Computed values

HSE06 gives CsPbBr2Cl (space group P4/mmm) (+1% biaxial strain in the (110) plane) a calculated lowest direct band-gap energy E_dir of 1.946 eV. Measurements on unstrained CsPbBr2Cl (alloy, Pnma) find a band gap of 2.59 eV. PBE0 gives Al4N3P (space group P-43m) (remark: doubtful) a calculated lowest direct band-gap energy E_dir of 1.389 eV. GGA-PBEsol predicts that NaLaTi2O6 (space group P4/mmm) (at 12 GPa) has a calculated lowest direct band-gap energy E_dir of 2.203 eV. HSE06@PBE predicts that Ge2Sb2S5 (space group Cm) has a calculated lowest direct band-gap energy E_dir of 0.639 eV. PBE+D3(BJ) gives NaOH (space group P4/nmm) a calculated lowest direct band-gap energy E_dir of 3.510 eV. HSE06 gives ScGaBN3 (space group P3m1) (with the lattice vectors of GaAlBN3) a calculated lowest direct band-gap energy E_dir of 3.748 eV. GGA-PBEsol gives an atomically thin sheet of calcium chloride (biaxial in-plane strain ε = +1.2%) a calculated lowest direct band-gap energy E_dir of 5.954 eV. GGA-PBE predicts that MgCdZn2O4 (space group Amm2) has a calculated lowest direct band-gap energy E_dir of 0.739 eV. HSE06 gives an atomically thin sheet of hafnium disulphide a calculated lowest direct band-gap energy E_dir of 3.017 eV. GGA-PBE gives HfIn2SiO7 (space group Cm) a calculated lowest direct band-gap energy E_dir of 2.761 eV. GW (G0W0@PBE) predicts that PbZrBa2O6 (space group Fm-3m) (with the lattice vectors of Ba2ZrTiO6) has a calculated lowest direct band-gap energy E_dir of 4.254 eV. PBE+rVV10L predicts that 2H-WTe2 (space group P63/mmc) (-4.5% biaxial strain in the (0001) plane, other dimensions held) has a calculated lowest direct band-gap energy E_dir of 0.885 eV. PBE+D3(BJ) predicts that In4Te2SeS (space group P3m1) (remark: doubtful: the gap is so narrow that the bands may be crossed or inverted) has a calculated lowest direct band-gap energy E_dir of 0.187 eV. HSE06@PBE predicts that ordered GeS0.25Se0.75 (space group Pm) has a calculated lowest direct band-gap energy E_dir of 1.529 eV. HSE06@PBE predicts that Sn2CdMgO6 (space group R3) (biaxial ε∥ = -2%, (0001) plane) has a calculated lowest direct band-gap energy E_dir of 3.583 eV. r²SCAN gives cubic barium tin oxide (space group Pm-3m) a calculated lowest direct band-gap energy E_dir of 2.031 eV. In the lab, BaSnO3 (Pm-3m) shows a smallest direct gap of 3.57 eV (cubic perovskite, single crystal, 300 K, STEM-EELS). PBE0@PBE gives Sb2Se3 (space group Pnma) (-2% biaxial strain in the (100) plane) (remark: doubtful: the k-points may have missed a band edge, or a crossing of bands) a calculated lowest direct band-gap energy E_dir of 1.979 eV. In experiments on unstrained Sb2Se3 (Pnma), the smallest direct gap is 1.22 eV. PBE0@PBE gives GaIn2N3 (space group P3m1) a calculated lowest direct band-gap energy E_dir of 1.732 eV. HSE06@PBE predicts that Al3Ga2InN6 (space group Cm) has a calculated lowest direct band-gap energy E_dir of 3.168 eV. PBE0 gives rock-salt calcium sulphide a calculated lowest direct band-gap energy E_dir of 5.506 eV. In the lab, CaS (Fm-3m) shows a smallest direct gap of 5.34 eV (NaCl type, single crystal, 2 K, direct gap at X point). HSE06@PBE gives an atomically thin sheet of tin(II) chloride a calculated lowest direct band-gap energy E_dir of 4.085 eV. B3LYP gives Mg4SeTe3 (space group Cm) (-1.5% biaxial strain in the (001) plane) a calculated lowest direct band-gap energy E_dir of 3.292 eV. GGA-PBEsol gives ordered Ga0.5Al1.5O3 (space group Cm) (+1.5% equibiaxial strain in (001), other strain components zero) a calculated lowest direct band-gap energy E_dir of 3.745 eV. As measured, Ga0.5Al1.5O3 (alloy, R-3c) has a band gap of 7.88 eV (film, XPS energy-loss onset). GGA-PBEsol gives GaSc3Y3N7 (space group R3m) a calculated lowest direct band-gap energy E_dir of 0.954 eV.